Benchmark for Ba5In4Te4S7 (Imm2)

Volume
- calculated, PBEsol: 30.76 Å³/atom
- calculated, vdW-DF2: 35.02 Å³/atom
- calculated, rVV10: 32.52 Å³/atom
- calculated, r²SCAN0: 32.05 Å³/atom
- calculated, PBE0: 32.19 Å³/atom
- calculated, r2SCAN: 32.35 Å³/atom
- calculated, LDA: 29.69 Å³/atom
- calculated, SCAN: 32.13 Å³/atom
- calculated, BLYP: 35.33 Å³/atom
- calculated, B3LYP: 34.27 Å³/atom
- calculated, HSE06: 32.25 Å³/atom
- calculated, vdW-DF-cx: 30.91 Å³/atom
- calculated, rev-vdW-DF2: 31.56 Å³/atom
- calculated, PBE: 32.78 Å³/atom
- experiment: 31.43 Å³/atom (293 K, diffraction)

Band gap
- calculated, rev-vdW-DF2: 1.16 eV
- calculated, r2SCAN: 1.67 eV
- calculated, DD-r²SCANH with spin-orbit coupling: 2.46 eV
- calculated, PBE: 1.23 eV
- calculated, BLYP: 1.09 eV
- calculated, HSE06, corrected for spin-orbit coupling: 2.00 eV
- calculated, PBEsol: 1.21 eV
- calculated, vdW-DF3-opt2: 1.16 eV
- calculated, HSE06: 2.05 eV
- calculated, PBE+D3: 1.26 eV
- calculated, LC-ωPBE, on the r²SCAN+rVV10 structure: 6.60 eV
- calculated, revTPSS: 1.38 eV
- calculated, HSE06 with spin-orbit coupling, on the r²SCAN+rVV10 structure: 1.96 eV
- calculated, DD-RSH-CAM with spin-orbit coupling, on the r²SCAN+rVV10 structure: 2.42 eV
- experiment: 2.13 eV (optical absorption edge)